Lattice constant c: theory against experiment

### fresnoite (Ba2TiSi2O8)
| source | value | notes |
|---|---|---|
| r²SCAN | 5.215 Å | calculated |
| LDA | 5.107 Å | calculated |
| PBE | 5.313 Å | calculated |
| experiment | 5.21 Å | fresnoite, single crystal, X-ray diffraction |

### 1T-Li2NiO2
| source | value | notes |
|---|---|---|
| HSE06 | 5.024 Å | calculated |
| r²SCAN | 5 Å | calculated |
| experiment | 5.07 Å | powder neutron diffraction |

### ZnIn2Te4 (I-4)
| source | value | notes |
|---|---|---|
| LDA | 12.15 Å | calculated |
| PBE0 | 12.47 Å | calculated |
| PBEsol | 12.31 Å | calculated |
| experiment | 12.2 Å | defect chalcopyrite, 298 K |
| experiment | 12.24 Å | defect chalcopyrite, 298 K |

### La2In (P63/mmc)
| source | value | notes |
|---|---|---|
| r²SCAN | 7.163 Å | calculated |
| PBEsol | 6.98 Å | calculated |
| experiment | 7.065 Å | powder |

### NaAlSe2 (I4/mcm)
| source | value | notes |
|---|---|---|
| PBEsol | 6.308 Å | calculated |
| r²SCAN | 6.338 Å | calculated |
| HSE06 | 6.335 Å | calculated |
| experiment | 6.16 Å | diffraction cell quoted from ICSD 44704 |

### Cu2TlS2 (I4/mmm)
| source | value | notes |
|---|---|---|
| PBEsol | 13.36 Å | calculated |
| PBE | 13.73 Å | calculated |
| r²SCAN | 13.59 Å | calculated |
| experiment | 13.379 Å | diffraction |
| experiment | 13.379 Å | - |

### alpha-LiAlO2
| source | value | notes |
|---|---|---|
| PBEsol | 14.19 Å | calculated |
| PBE | 14.34 Å | calculated |
| LDA | 13.97 Å | calculated |
| experiment | 14.214 Å | α, NaHF2 type |
| experiment | 14.216 Å | powder, X-ray diffraction |

### BaZnSbF (P4/nmm)
| source | value | notes |
|---|---|---|
| r²SCAN | 9.621 Å | calculated |
| PBEsol | 9.611 Å | calculated |
| PBE | 9.839 Å | calculated |
| experiment | 9.779 Å | powder |
| experiment | 9.818 Å | 295 K, powder XRD |